Calculated properties

## tetragonal BaTiO3 (P4mm)
MACE-MPA-0 (machine-learned potential) results
enthalpy of formation: -3.2 eV per atom
measured: formation enthalpy -1659.8 kJ/mol (298 K)

## In2AlP2As (P3m1)
MACE-MPA-0+D3(BJ) (machine-learned potential) results
shear modulus (VRH average): 29.77 GPa
VRH-averaged elastic modulus E: 78.82 GPa
elastic constant C11: 124.9 GPa
elastic constant C12: 54.80 GPa
elastic constant C13: 44.00 GPa
elastic constant C33: 135.2 GPa

## TiSi2O6 (C2), -2.4% biaxial strain in the (001) plane
rigid-ion Morse (force field) results
E_strained − E_unstrained: 3.621 meV/atom
average in-plane stress (tensile positive): -1.748 GPa

## LaTaO4 (P2/c), +1% strain applied along the [001] axis
r2SCAN meta-GGA results
average electron effective mass: 1.66 m₀

## TiPtSi2 (Pmn21), +1% biaxial strain in the (001) plane
DFT (PBE) results
calculated energy band gap: 0.0 eV

## FePtGe2 (P21), +2.4% biaxial strain in the (001) plane
DFT (PBE) results
longest Fe bond length in the first coordination shell: 2.806 Å
strain perpendicular to the (001) plane: -3.619 %

## TaTiGe2 (Immm)
MACE-MPA-0 (machine-learned potential) results
ΘD (elastic): 339.0 K

## In3PAs2 (Imm2)
PET-OMAD-S+D3(BJ) (machine-learned potential) results
energy per atom referenced to the C2-ordered phase with 50% unlike pairs: 0.024 meV/atom

## Al2B2N3As (P3m1)
rev-vdW-DF2 results
V/N: 10 Å³ per atom

## Ca4Ni6SO16 (Fmm2)
r2SCAN meta-GGA results
magnetic moment per atom: 0.0 μB/atom

## La2YScO6 (Pm)
SevenNet-l3i5 (machine-learned potential) results
remark: without LO-TO splitting
highest phonon wavenumber at q = 0 (without LO–TO splitting): 575 cm^-1

## h-WO3 (P6/mmm), -1% strain applied along the [11-20] axis
HSE06@PBE results
calculated energy band gap: 2.2 eV
measured: WO3 (hexagonal, P6/mmm): optical gap 3.17 eV (nanostructure, hydrothermal nanosheet film grown with 20% ethanol, UV-Vis Tauc plot)

## Cd2ZnSSe2 (I-4m2)
DFT (PBE) results
directional harmonic mean hole mass ⟨1/mh*⟩⁻¹: 0.206 m₀

## WTeO3Se3 (Cmm2), at 2 GPa
DFT-LDA results
a: 7.660 Å
b-axis lattice constant: 9.326 Å
cell length c: 5.340 Å
ρ: 5.192 g/cc
⟨dNN⟩: 2.098 Å
shortest W–neighbor distance in the first coordination shell: 1.722 Å

## BaCaSn2O6 (P4/mmm)
DFT (PBE) results
remark: doubtful
directional harmonic mean hole mass ⟨1/mh*⟩⁻¹: 1.039 m₀

## Ni2AuSn (Fm-3m)
SevenNet-l3i5 (machine-learned potential) results
V/N: 15 Å³ per atom

## phoenicochroite (CrPb2O5), -0.8% strain applied along the [100] axis
PET-MAD-S 1.6 (machine-learned potential) results
V/N: 16 Å³ per atom
measured: unstrained CrPb2O5 (C2/m): volume 16.03 Å³/atom (diffraction)

## PbCaZr2O6 (P4/mmm)
r2SCAN+rVV10 results
V/N: 14 Å³ per atom

## K2Se3 (Cmc21), under biaxial strain of -3% in the (010) plane
r2SCAN meta-GGA results
remark: without LO-TO splitting
highest phonon wavenumber at q = 0 (without LO–TO splitting): 251 cm^-1

## Sn2ZrTiO6 (P4/mmm), at 8 GPa
DFT (PBEsol) results
a: 3.984 Å
cell length c: 7.885 Å
ρ: 6.271 g/cc
⟨dNN⟩: 2.103 Å
shortest Ti–neighbor distance in the first coordination shell: 1.873 Å
longest Ti bond length in the first coordination shell: 1.992 Å

## Ba2CuWO6 (I4/mmm)
DFT (PBE) results
average DOS within approximately ±0.4 eV of the Fermi level: 0.222 states/eV per atom
electron spin polarization in an energy window around EF: -63.04 %
largest on-site spin moment: 0.598 Bohr magnetons

## NbW (P4/mmm), on the lattice of NbRu
revPBE results
calculated energy band gap: 0.0 eV

## YSc2InN4 (I4/mmm), +6.75% shear strain between [110] and [001]
AM05 results
wavenumber of the lowest-lying optical phonon at the Brillouin zone centre (negative if imaginary): 80.55 cm^-1

## alpha-PbO, under biaxial strain of +1.5% in the (001) plane
vdW-DF-cx results
calculated energy band gap: 1.4 eV
measured: unstrained PbO (tetragonal, P4/nmm): band gap 1.9 eV (indirect)